Computed values

TaMn2 [P63/mmc] by PBE0 -> formation energy 0.14 eV/atom; vs experiment: formation enthalpy = -43.51 kJ/mol, or -0.1503 eV/atom (C14 Laves, MgZn2-type, high-temperature direct synthesis calorimetry)
orthorhombic perovskite lanthanum scandate by HSE06 -> calculated VBM–CBM gap 5.87 eV; vs experiment: band gap = 6.0 eV (onset of optical conductivity)